Calculated properties

According to DFT (r2SCAN), the (10-11) surface of Ce3AlTiS7 (space group P63) (ending in half a plane of S over Ce and Ti, from the bulk band edges) has an ionisation energy of 3.8 eV.
At the DFT (r2SCAN) level, the (001) facet of WSrBa2O6 (space group I4/m) (SrWO4-terminated, with O beneath, from the bulk band edges) shows an ionisation energy of 5.5 eV.
At the hybrid DFT (HSE06) level, the (001) facet of InBiS3 (space group P21/m) (S-terminated, with Bi beneath, from the bulk band edges) shows an ionisation energy of 6.5 eV.
According to hybrid DFT (HSE06), the (411) facet of Ga-1212 (GaCu2YSr2O7) (O-terminated, with O (out of Cu2O5) and Sr beneath, from the bulk band edges) has an ionisation energy of 5.2 eV.
According to r2SCAN+U, the (01-12) surface of CaNi4O8 (space group R-3m) (ending in 2 O over CaNi2, from the bulk band edges) has an ionisation energy of 5.2 eV.
According to hybrid DFT (HSE06), the (100) surface of Rh2O3(II)-type Fe2O3 (space group Pbcn) (ending in O over Fe, from the bulk band edges) has an ionisation energy of 6.8 eV. When Fe2O3 (hematite (alpha, corundum type), R-3c) is measured, the ionisation energy is 6.6 eV (film, photoelectron spectroscopy).
According to hybrid DFT (HSE06), the (010) surface of Ba5Ir2O10 (space group C2221) (ending in Ba (out of Ba3Ir2) over O, 4 O, Ba2Ir2 (out of Ba3Ir2) and 2 O, from the bulk band edges) has an ionisation energy of 3.9 eV.
At the hybrid DFT (HSE06) level, the (100) facet of SnCo4S8 (space group F-43m) (terminated by 2 S, with 2 Co beneath, from the bulk band edges) shows an ionisation energy of 6.4 eV.
At the DFT (r2SCAN) level, the (11-20) facet of V3AsTe3 (space group P63/m) (terminated by half a plane of As, with V beneath, from the bulk band edges) shows an ionisation energy of 5.0 eV.
According to hybrid DFT (HSE06), the (001) surface of Rb2MoS4 (space group Pnma) (ending in Rb over 2 S, from the bulk band edges) has an ionisation energy of 5.5 eV.
According to hybrid DFT (HSE06), the (010) facet of ordered MgSe0.75S0.25 (space group Pmn21) (Mg2Se2-terminated, with Mg2SeS beneath, from the bulk band edges) has an ionisation energy of 7.0 eV.
According to r2SCAN+rVV10, the (001) facet of UPr2Se5 (space group Pnma) (Se-terminated, with 3 Se beneath, from the bulk band edges) (remark: 4f levels left out) has an ionisation energy of 5.2 eV.